When ScVNi2Ge2 (P-4m2) is calculated with r2SCAN meta-GGA, the ρ_calc is 6.57 g/cc, the energy relative to the most stable decomposition products is 33 meV atom⁻¹ and the cohesive energy E_c is 4.88 eV/atom.
When EuRh2Si2 (europium rhodium silicide) (I4/mmm, tetragonal) is calculated with r2SCAN meta-GGA, the shear elastic modulus is 86 GPa and the elastic modulus (E) is 209 GPa.
We ran r2SCAN+rVV10 on Rb2HgTe2 (rubidium mercury telluride) (Ibam, orthorhombic) and found that its ΔH_f is -0.90 eV/atom.
We ran r2SCAN meta-GGA on LiClO3 (Pmn21, orthorhombic) and found that its atomic volume is 12.8 A^3/atom.
Experiment gives TiB2 (P6/mmm) a formation enthalpy of -1.119 eV/atom. We ran r2SCAN meta-GGA on TiB2 (titanium boride) (Cmmm, orthorhombic) and found that its ΔH_f is -1.09 eV/atom.
When U2O3Cl4 (C2/m, monoclinic) is calculated with r2SCAN+rVV10, the shear elastic modulus is 22 GPa and the elastic modulus (E) is 56 GPa.
We ran r2SCAN meta-GGA on the Y-Rh-Al compound Y3RhAl5 (R-3m, rhombohedral) and found that its atomic volume is 19.5 A^3/atom.
We ran r2SCAN meta-GGA on Mg2SnS4 (magnesium tin sulfide) (Pmn21, orthorhombic) and found that its atomic volume is 25.4 A^3/atom.
We ran HSE06 hybrid DFT on Rb2NaGaAs2 (rubidium sodium gallium arsenide) (Ibam, orthorhombic) and found that its calculated band gap E_g is 1.52 eV.
When Cr2F7 (chromium fluoride) (P-1, triclinic) is calculated with r2SCAN meta-GGA (remark: the magnetic order is undecided), the maximum local magnetic moment is 1.93 Bohr magnetons, the magnetization is 0.00 T and the ferromagnetic stabilization energy relative to the lowest competing magnetic order is -4 meV per magnetic atom.
We ran r2SCAN+rVV10 on K2SbAs3Te2 (P-1, triclinic) and found that its calculated minimum direct energy gap is 1.00 eV.
When MgZrIn3 (P4/mmm) is calculated with r2SCAN meta-GGA, the atomic volume is 22.0 A^3/atom.
When LuBi3O4Se2 (Cm, monoclinic) is calculated with r2SCAN+rVV10, the atomic volume is 18.9 A^3/atom.
We ran r2SCAN+U on Ca4FeO5 (R-3m) and found that its ΔH_f is -2.90 eV/atom.
We ran DFT (PBE) on HoTi2B6 (holmium titanium boride) (P6/mmm, hexagonal) and found that its bulk modulus B_0 is 220 GPa.
When ZnIn2Te4 (I-4) is calculated with HSEsol, the atomic volume is 32.8 A^3/atom.
We ran r2SCAN+U on Fe7O8 (Immm) and found that its maximum local magnetic moment is 3.97 Bohr magnetons, its magnetization is 0.44 T and its ferromagnetic stabilization energy relative to the lowest competing magnetic order is -43 meV per magnetic atom.
We ran HSE06 hybrid DFT on K3CuC4 (potassium copper carbide) (P63/mmc, hexagonal) and found that its calculated minimum direct energy gap is 3.98 eV.
We ran HSE06 hybrid DFT on Ba2PI (R-3m) and found that its ΔH_f is -1.63 eV/atom.
When KAs2BrCl6 (Ima2, orthorhombic) is calculated with r2SCAN+rVV10, the ρ_calc is 2.65 g/cc, the energy relative to the most stable decomposition products is 21 meV atom⁻¹ and the cohesive energy E_c is 2.75 eV/atom.
We ran r2SCAN meta-GGA on ZrTaS3 (P6322) and found that its magnetic moment is 0.00 μ_B/atom.
When LiNbN2 (lithium niobium nitride) (Pc, monoclinic) is calculated with r2SCAN+rVV10, the magnetic moment is 0.00 μ_B/atom.
We ran HSE06 hybrid DFT on KMn2Se3 (potassium manganese selenide) (C2/m, monoclinic) and found that its calculated minimum direct energy gap is 2.40 eV.
We ran r2SCAN meta-GGA on KBa2InS4 (potassium barium indium sulfide) (Ama2, orthorhombic) and found that its magnetic moment is 0.00 μ_B/atom.
We ran r2SCAN meta-GGA on BiXeBr3 (I4132, cubic) and found that its ρ_calc is 4.55 g/cc and its cohesive energy E_c is 1.93 eV/atom.
We ran DFT (PBE) on Ca3Ti3Ni4Si4 (calcium titanium nickel silicide) (P-3m1, trigonal) and found that its energy relative to the most stable decomposition products is 93 meV atom⁻¹, its cohesive energy E_c is 4.79 eV/atom and its N(E_F) is 0.74 per eV per atom.
We ran r2SCAN+U, with Eu²⁺ and U = 5 eV on Eu2PO3N (P-3m1) and found that its electronic band gap from Hubbard-corrected r2SCAN with 4f states included is 1.52 eV.
When Cr2VS3 (P63/mcm) is calculated with r2SCAN+rVV10, the magnetic moment is 0.00 μ_B/atom.
When CaZrO3 (Pnma) is measured, the formation enthalpy is -1766.9 kJ/mol (298 K). We ran r2SCAN meta-GGA on lakargiite (CaZrO3) and found that its ΔH_f is -3.60 eV/atom.
We ran a learned potential, on a structure that the potential relaxed and DFT didn't on SrNi2Pd3 (P6/mmm) and found that its MLIP-relaxed volume (no DFT relaxation) is 16.86 A^3/atom, its formation energy from a machine-learning potential on its own relaxed structure without DFT relaxation is -0.241 eV/atom and its MLIP energy above competing phases (MLIP-relaxed structure, no DFT relaxation) is 105 meV atom⁻¹.
We ran r2SCAN+rVV10 on W2MoO2Br11 (P-1, triclinic) and found that its calculated band gap E_g is 0.60 eV.
We ran HSE06 hybrid DFT on Cu2PdCl4 (copper palladium chloride) (P4/mcc, tetragonal) and found that its calculated minimum direct energy gap is 1.06 eV.